DFT results

Ga₂Pb (space group No. 164) by r²SCAN => energy of formation 0.15 eV per atom
orthorhombic barium metaplumbate by SevenNet-l3i5 (machine-learned potential) => energy of formation -1.70 eV per atom
PbZnSSe (space group No. 160) by PET-OMAD-S (machine-learned potential) => energy of formation -0.47 eV per atom
chromium sulfide bromide (CrSBr) (space group No. 59) by r²SCAN (remark: doubtful: it includes the strain energy of another functional's geometry) => energy of formation -1.14 eV per atom
BaTaNO₂ (space group No. 123) by SevenNet-l3i5 (machine-learned potential) => energy of formation -2.31 eV per atom
MnNi₂P (space group No. 225) by GGA-PBEsol => energy of formation -0.21 eV per atom
CoNi₃Si₈ (space group No. 221) by SevenNet-0 (machine-learned potential) => energy of formation -0.41 eV per atom
InScO₃ (space group No. 12) by GGA-PBE (remark: doubtful: it includes the strain energy of another functional's geometry) => energy of formation -2.47 eV per atom
TiTa (space group P-6m2) by GGA-PBE (remark: doubtful: it includes the strain energy of another functional's geometry) => energy of formation 0.16 eV per atom
LaPt₂GeSi (space group No. 25) by MS2 (remark: doubtful: it includes the strain energy of another functional's geometry) => energy of formation -1.03 eV per atom
Ge₂TiSiN₄ (space group No. 82) by GGA-PBE => energy of formation -0.31 eV per atom
PdSe2 (space group Pa-3) by PET-OMat-S (machine-learned potential) => energy of formation -0.27 eV per atom
B20 AlPt by r²SCAN => energy of formation -1.12 eV per atom [experimental value: formation enthalpy -47.95 kcal/mol (298 K)]
Fe₆AgNi (space group No. 187) by vdW-DF-C09 (remark: doubtful: it includes the strain energy of another functional's geometry) => energy of formation 0.30 eV per atom
SnGeSi2O8 (space group P321), P321 order with 0% unlike pairs by PBEsol+D3 (remark: doubtful: it includes the strain energy of another functional's geometry) => energy of formation -1.95 eV per atom
Cu3Zn3P4 (space group P-43m) by PBE+D3(BJ) (remark: doubtful: it includes the strain energy of another functional's geometry) => energy of formation 0.07 eV per atom
Au₃Sn (space group No. 187) by DFT-LDA => energy of formation 0.09 eV per atom
KTlCl2 (space group P-3m1) by PET-MAD-S 1.6 (machine-learned potential) => energy of formation -1.71 eV per atom
ScInN2 (space group P3m1) by DFT-LDA (remark: doubtful: it includes the strain energy of another functional's geometry) => energy of formation -1.15 eV per atom
Bi2AlFeO6 (space group Amm2) by RPBE (remark: doubtful: it includes the strain energy of another functional's geometry) => energy of formation -1.49 eV per atom
SrMg₂Pb (space group No. 123) by GGA-PBEsol => energy of formation -0.12 eV per atom
beta-silicon nitride, input structure in space group P63/m by MACE-MPA-0 (machine-learned potential) => energy of formation -1.17 eV per atom [experimental value: formation enthalpy -828 kJ/mol (powder, 298.15 K, fluorine combustion calorimetry)]
GaAlNP (space group No. 156) by r²SCAN => energy of formation -0.55 eV per atom
cadmium metastannate (CdSnO₃) (space group No. 62) by GGA-PBEsol => energy of formation -1.49 eV per atom